With PBEsol, we obtain for monoclinic In3AlP3Sb [Cm] (on the lattice of Ga3AlP3Sb) a frequency of the lowest Γ-point optical mode (negative values denote imaginary frequencies) of -35.69 1/cm.
With rVV10, we obtain for trigonal SnPtSSe3 [P3m1] a density of states within about 0.2 eV of the Fermi energy of 0.170 states/eV per atom.
Calculations on monoclinic WMoS4 [Cm] with r²SCAN+rVV10 yield a V/N of 18 Å3/atom.
Calculations on tetragonal Mg3Pt2Ag [P4/mmm] with PBEsol yield a bulk modulus K of 104 GPa.
With HSE06, we obtain for trigonal Be3HgS3Se [P3m1] a formation enthalpy of -0.8 eV atom⁻¹.
Calculations on monoclinic Na2AuCoO4 [Pm] with PBEsol+U yield a total magnetic moment per atom of 0.0 μ_B/atom.
Calculations on tetragonal CsBaSb [P4/nmm] with PBEsol yield a formation enthalpy of -0.8 eV atom⁻¹.
Calculations on tetragonal Co2Ni4In2BC [I4/mmm] with PBEsol+DMFT yield a computed band gap of 0.0 eV.
Calculations on orthorhombic InGa2AlAs4 [Amm2] (-1% uniaxial strain along [100]) with PET-OMat-S (machine-learned potential) yield an E_strained − E_unstrained of 0.699 meV/atom and a uniaxial tensile stress (negative in compression) of -0.894 GPa.
With PET-OMat-S (machine-learned potential), we obtain for tetragonal In2B3N5 [I-4m2] (at 2 GPa) a frequency of the lowest Γ-point optical mode (negative values denote imaginary frequencies) of 38.70 1/cm.
Calculations on Ru2GeZn [P4/mmm] with r2SCAN yield a formation enthalpy of -0.1 eV atom⁻¹.
Calculations on tetragonal CuAgB2S4 [I-4] (+2.4% biaxial strain in the (100) plane, other dimensions held) with PET-OMat-S+D3(BJ) (machine-learned potential) yield a frequency of the lowest Γ-point optical mode (negative values denote imaginary frequencies) of 56.37 1/cm.
Calculations on LaHAt2 [P63/mmc] with r²SCAN+D3(BJ) yield an orientationally averaged effective hole mass (harmonic average) of 1.544 m₀.
Calculations on Zr4CN [Cmmm] (-2% biaxial strain in the (010) plane) with PBEsol (remark: without LO-TO splitting) yield a top zone-centre optical mode of 631 1/cm.
With BEEF-vdW, we obtain for tetragonal PbSe2 (lead diselenide) [I4/mcm] a formation enthalpy of -0.4 eV atom⁻¹.
Calculations on monoclinic Ba3SrHf2Se8 [C2] with MVS yield a computed band gap of 3.2 eV.
With PBEsol, we obtain for tetragonal Hf8CoRhZn2 [I4/mmm] a density of states within about 0.4 eV of the Fermi energy of 0.691 states/eV per atom, a spin polarisation in the vicinity of the Fermi level of -2.83 %, a G_VRH of 58.91 GPa, a Hill Young's modulus EH of 154.1 GPa, a highest Γ-point phonon frequency of the simulation cell of 174.9 1/cm and a maximum spin magnetic moment on a single atom of 0.311 μ_B.
Calculations on cubic Nb6PtSn [Pm-3] with HSEsol yield a computed band gap of 0.0 eV.
Calculations on tetragonal TaNi2Si3 [P-4m2] with SevenNet-l3i5 (machine-learned potential) yield a bulk modulus K of 184 GPa.
With WC, we obtain for tetragonal SnSi5 [I-4m2] a bulk modulus K of 80 GPa.
Calculations on orthorhombic In5GaSb6 [C222] with PBEsol yield a bulk modulus K of 44 GPa.
Calculations on K2NiF4-type calcium orthosilicate [I4/mmm] (+3% shear strain between [001] and [100]) with HSE06 (remark: without LO-TO splitting) yield a top zone-centre optical mode of 741 1/cm.
With SevenNet-0 (machine-learned potential), we obtain for TiVGe [I4/mmm] (remark: without LO-TO splitting) a top zone-centre optical mode of 238 1/cm.
In experiments on LiZnPS4 (I-4), the volume is 20.96 Å³/atom (diffraction). With rSCAN, we obtain for LiZnPS4 [I-4] a V/N of 21 Å3/atom.